Simulation summary

crystal	symmetry	case	theory	remark	result	experiment
CoMnS2	P63mc, hexagonal	-	DFT-r2SCAN	-	E_form -0.79 eV/atom	-
MnCN2	I-42d, tetragonal	-	DFT-r2SCAN	-	E_form -0.26 eV/atom	-
Mn3TeO6	R-3, rhombohedral	-	r2SCAN+U	-	volume per atom 12.2 Å³ per atom	volume 12.11 Å³/atom (293 K, diffraction)
CaP2N4	I-4	-	DFT-HSE06	-	calculated direct gap Eg^dir 6.17 eV	-
Ti3InO	Pm-3m, cubic	-	DFT-PBE	-	mass density 6.11 g/cm³; energy relative to the most stable decomposition products 32 meV atom⁻¹; cohesive energy 5.37 eV/atom; density of states at the Fermi energy 1.15 per eV per atom	-
PaB4	P4/mbm	-	DFT-r2SCAN	-	mass density 9.02 g/cm³; cohesive energy 6.87 eV/atom; density of states at the Fermi energy 0.467 per eV per atom	-
Na2O2	Immm, orthorhombic	-	DFT-PBE	-	calculated direct gap Eg^dir 2.15 eV	-
Li2GeSi	I-4	-	DFT-r2SCAN	-	magnetic moment per atom 0.00 μB/atom	-
LiCaP	F-43m, cubic	-	LAK	-	E_form -0.91 eV/atom	-
Cu4SiAs3P5	P1, triclinic	-	DFT-HSE06	-	volume per atom 17.6 Å³ per atom	-
SrSi2	P-3m1, trigonal	spin polarization neglected	DFT-r2SCAN	-	mass density 3.39 g/cm³; cohesive energy 4.13 eV/atom; density of states at the Fermi energy 0.17 per eV per atom	SrSi2 (cubic, P4332): density 3.35 g/cm³
EuWN2H	P4/mmm, tetragonal	-	DFT-r2SCAN	-	magnetic moment per atom 1.31 μB/atom	-
NaLiGeS3	P21, monoclinic	-	r2SCAN+rVV10	-	E_form -0.99 eV/atom	-
Na7Bi2	Pn-3m	-	DFT-PBE	-	mass density 3.51 g/cm³; energy relative to the most stable decomposition products 97 meV atom⁻¹; cohesive energy 1.65 eV/atom; density of states at the Fermi energy 0.33 per eV per atom	-
Ba4Cu2HgZnO8	I4/mmm, tetragonal	-	DFT-r2SCAN	-	mass density 6.85 g/cm³; energy relative to the most stable decomposition products 129 meV atom⁻¹; cohesive energy 4.35 eV/atom	-
ThIn	Cmcm, orthorhombic	-	DFT-r2SCAN	the magnetic order is undecided	magnetic moment per atom 0.10 μB/atom	-
LiAuTe4	P2/c, monoclinic	-	r2SCAN+rVV10	-	E_form -0.30 eV/atom	-
IrBi2	P21/c	-	DFT-PBE	-	volume per atom 25.7 Å³ per atom	-
Rb3CuZrS4	P2/c, monoclinic	-	DFT-r2SCAN	-	E_form -1.38 eV/atom	-
Hf2Ni	I4/mcm, tetragonal	-	DFT-PBE	-	G-modulus 20 GPa; E 58 GPa	-
MgZnSe2	I-42d, tetragonal	-	r2SCAN with spin-orbit coupling	-	ΔE_valley (VBM, r2SCAN) 0.000 meV	-
K3CrS4	Fmm2	-	DFT-PBE	-	mass density 2.16 g/cm³; energy relative to the most stable decomposition products -13 meV atom⁻¹; cohesive energy 3.33 eV/atom; density of states at the Fermi energy 0.67 per eV per atom	-
LaIr4B4	P42/nmc	-	DFT-PBE	-	mass density 14.03 g/cm³; energy relative to the most stable decomposition products 112 meV atom⁻¹; cohesive energy 6.97 eV/atom; density of states at the Fermi energy 0.41 per eV per atom	-
Lu12Ni5Ga2	Imm2, orthorhombic	-	DFT-r2SCAN	-	largest atomic magnetic moment 0.13 μ_B; net magnetization 0.03 T; absolute spin polarisation at the Fermi level 7 %; E(lowest non-FM order) − E(FM) 6 meV per magnetic atom	-
Sr4N2Se	Cmcm, orthorhombic	-	DFT-r2SCAN	-	magnetic moment per atom 0.00 μB/atom	-
KAg3Se2	C2/m, monoclinic	-	DFT-HSE06	-	calculated VBM–CBM gap 1.00 eV	-
Fe3Al3Cr2O12	R-3	-	r2SCAN+U	-	calculated direct gap Eg^dir 2.04 eV	-
Ta4CPS	R-3m, rhombohedral	-	r2SCAN+rVV10	-	mass density 12.13 g/cm³; energy relative to the most stable decomposition products 104 meV atom⁻¹; cohesive energy 7.63 eV/atom; density of states at the Fermi energy 0.22 per eV per atom	-
RbCaH3	Pm-3m	-	DFT-r2SCAN	-	mass density 2.32 g/cm³; energy relative to the most stable decomposition products 9 meV atom⁻¹; cohesive energy 2.46 eV/atom	-
NaHSe	Ama2, orthorhombic	-	DFT-r2SCAN	-	G-modulus 5.6 GPa; E 15 GPa	-
Co2Si2O7	P-31m, trigonal	-	DFT-r2SCAN	-	E_form -2.15 eV/atom	-
KPt2AlO6	C2/m, monoclinic	-	r2SCAN+rVV10	-	magnetic moment per atom 0.00 μB/atom	-